compound, space group, functional, result, experiment
MnCoB2, P21/m, r²SCAN, total magnetic moment per atom 0.0 μB/atom, "Co0.5Mn0.5B (alloy, Pnma): saturation moment per atom = 0.4245 μB (VSM)"
Nb2Pd8Ge, Immm, r²SCAN, formation energy -0.4 eV atom⁻¹, -
Ca2MnO4, I4/mmm, r2SCAN+U, G 98.9 GPa; modulus of elasticity 246 GPa; ν 0.24; density ρ 4.11 g/cm^3; hydrostatic bulk modulus 159 GPa; universal elastic anisotropy index 0.07, "density = 4.067 g/cm³ (K2NiF4 type, powder, 298 K, from measured lattice constants, X-ray density)"
Fe7Ni2, P-3m1, r²SCAN, imaginary part of the interband dielectric function at 0.5 eV 31; imaginary part of the interband dielectric function at 0.75 eV 30; imaginary part of the interband dielectric function at 1 eV 31; imaginary part of the interband dielectric function at 1.25 eV 30; imaginary part of the interband dielectric function at 1.5 eV 25; imaginary part of the interband dielectric function at 2 eV 18, -
FrRb2Sb, Fm-3m, r2SCAN+rVV10, dNN(Fr–Rb) 3.85 Å; dNN(Rb–Sb) 3.85 Å, -
FrYPo2, P6_3/mmc, r2SCAN+rVV10, V/N 42 Å³/atom, -
C10H18O4S2, P21/c, r2SCAN+rVV10, electron band mass 23.00 mₑ, -
Zr4InBiN2, P-6m2, r²SCAN, imaginary part of the interband dielectric function at 0.5 eV 64; imaginary part of the interband dielectric function at 0.75 eV 37; imaginary part of the interband dielectric function at 1 eV 30; imaginary part of the interband dielectric function at 1.25 eV 26; imaginary part of the interband dielectric function at 1.5 eV 24; imaginary part of the interband dielectric function at 2 eV 26, -